{"compound": "Cs4Ni3F12", "space_group": "P2/m", "method": "r2SCAN+U", "remark": "the magnetic order is undecided", "total magnetic moment per atom [μ_B/atom]": 0.2}
{"compound": "KLiF2", "space_group": "Pna21", "method": "DD-r2SCANH", "calculated energy band gap [eV]": 12.7}
{"compound": "LiMnH3", "space_group": "R3c", "method": "DFT-r2SCAN", "volume per atom [Å³/atom]": 9}
{"compound": "cubic perovskite RbHgF3", "space_group": "#221", "method": "DFT-PBE", "total magnetic moment per atom [μ_B/atom]": 0.0}
{"compound": "ordered Ba0.5Ca0.5MnO3", "space_group": "#190", "method": "DFT-r2SCAN", "total magnetic moment per atom [μ_B/atom]": 0.0}
{"compound": "Ba2Pt9Ag2Cd6", "space_group": "#166", "method": "DFT-r2SCAN", "shear modulus G [GPa]": 43, "elastic modulus [GPa]": 114}
{"compound": "AlCr3O6", "space_group": "#5", "method": "r2SCAN+U", "density [g/cc]": 4.92, "decomposition energy ΔE_d (compound minus competing phases) [meV/atom]": 12}
{"compound": "BaRh2Pb", "space_group": "#166", "method": "DFT-r2SCAN", "total magnetic moment per atom [μ_B/atom]": 0.0}
{"compound": "NaCaSb", "space_group": "#62", "method": "DFT-PBE", "formation energy [eV/atom]": -0.8}
{"compound": "trigonal Mg3As2", "method": "the RPA on the volume (on PBEsol's orbitals)", "RPA equilibrium volume [Å³/atom]": 21.25, "measured": "Mg3As2 (Pn-3m): volume = 22.70 Å³/atom (diffraction)"}
{"compound": "NaLiMnSe2", "space_group": "#156", "method": "r2SCAN+rVV10", "total magnetic moment per atom [μ_B/atom]": 0.0}
{"compound": "NbTeIBr2", "space_group": "#13", "method": "r2SCAN+rVV10", "total magnetic moment per atom [μ_B/atom]": 0.0}
{"compound": "SrPbV2O6", "space_group": "I4mm", "method": "r2SCAN+U", "density [g/cc]": 6.36}
{"compound": "VO2", "space_group": "#33", "method": "r2SCAN+U", "density [g/cc]": 4.18, "decomposition energy ΔE_d (compound minus competing phases) [meV/atom]": 72, "measured": "VO2 (monoclinic, P21/c): density = 4.65 g/cm³ (X-ray density)"}
{"compound": "MoO2(HPO4)·H2O", "space_group": "#11", "method": "r2SCAN+D4", "total magnetic moment per atom [μ_B/atom]": 0.0}
{"compound": "KCuTe", "space_group": "#194", "method": "DFT-r2SCAN", "volume per atom [Å³/atom]": 29}